Simulation summary

| Compound | Symmetry | Case | Functional | Volume per atom [Å³ per atom] | experimental value |
|---|---|---|---|---|---|
| In₃Pt₂ | C2/m | - | GGA-PBEsol | 19.8 | - |
| rock-salt TiC | Fm3̄m | -1.5% uniaxial strain along [001] | r²SCAN | 10.0 | unstrained TiC (Fm-3m): volume 10.13 Å³/atom (diffraction) |